Simulation summary

formula & symmetry & functional & remark & result & measured \\
\hline
Ti6InC & R-3 & r2SCAN & - & volume 16.4 Å³/atom & - \\
Nb-Co-Ga compound Nb$_2$CoGa$_3$ & P6$_3$/mmc & r2SCAN & - & quadrupole coupling size (Co) 19.2 MHz; highest NQR line (Co) 4.12 MHz; field gradient Vzz (Ga) -5.95 ×10²¹ V/m²; field gradient's asymmetry (Ga) 0.48; quadrupole coupling size (Ga) 24.6 MHz; highest NQR line (Ga) 12.8 MHz & - \\
cobalt manganese sulfide CoMn$_2$S$_4$ & Fd$\bar{3}$m & r2SCAN & - & net magnetic moment 0.71 μB/atom & - \\
CsLaGe2O6 & C2/c & r2SCAN & - & formation energy -2.36 eV/atom & - \\
silver copper chloride Ag$_5$CuCl$_8$ & I$\bar{4}$ & r2SCAN+rVV10 & - & net magnetic moment 0.12 μB/atom & - \\
Sr2Pt4ZnGa3 & P-4m2 & r2SCAN & - & electrons per atom (filled shells, Ga 4p) 2.4; band centre from the Fermi level (filled shells, Ga 4p) -3.39 eV & - \\
BaSn5 & P6/mmm & r2SCAN & metallic, and in good metals electrons carry most of the heat & electronic thermal conductivity by Wiedemann Franz at 300 K (PBEsol + spin-orbit coupling) 28 W/(m K); bulk over shear modulus 2.75; longitudinal sound speed 2.95 km/s; transverse sound speed 1.46 km/s; mean sound speed 1.64 km/s; Debye temperature 156 K; minimum lattice thermal conductivity 0.34 W/(m K) & Debye temperature 182.5 K (hexagonal, AlB2-derived variant, single crystal, calorimetric, relaxation heat capacity) \\
Ca$_4$Cu$_3$Am$_2$O$_8$Cl$_4$ & I4/mmm & r2SCAN+U+rVV10 & - & electrons per atom (filled shells, Cu 3d) 9.3; band centre from the Fermi level (filled shells, Cu 3d) -4.83 eV; electrons per atom (filled shells, Am 6d) 1.2; band centre from the Fermi level (filled shells, Am 6d) -4.61 eV; electrons per atom (filled shells, Am 5f) 6.2; band centre from the Fermi level (filled shells, Am 5f) -0.87 eV & - \\
Pd-Tl compound Pd$_{13}$Tl$_9$ & P$\bar{3}$m1 & r2SCAN & - & unscreened plasma energy of free electrons 3.29 eV; lowest plasmon 10.62 eV; plasmonic quality −ε1/ε2 at 633 nm 0.48; sunlight absorbed by an opaque piece 35 %; daylight through a 10 nm film 30 %; width of hyperbolic range 0.00 eV & - \\
CrMoSiO6 & P42nm & r2SCAN+SOC & - & orbital moments (spins along c, Cr) -0.028 μB; orbital moments (spins along c, Mo) -0.041 μB; orbital moments (spins along a, Cr) -0.024 μB; orbital moments (spins along a, Mo) -0.032 μB & - \\
sodium calcium hydride Na$_5$CaH$_7$ & Cmcm & r2SCAN shifted to the HSE06 gap & - & refractive index at long wavelengths 1.70; electronic permittivity 2.87; refractive index at 589 nm 1.75; birefringence at long wavelengths 0.010; birefringence at 589 nm 0.008; Abbe number 20 & - \\
Ba-Rh-Pd-Ag compound Ba$_8$RhPdAg$_2$ & P2/m & r2SCAN & - & mean Bader basin volume (Ba) 44.8 Å³; mean Bader basin volume (Rh) 47.7 Å³; mean Bader basin volume (Pd) 49.5 Å³; mean Bader basin volume (Ag) 55.6 Å³ & - \\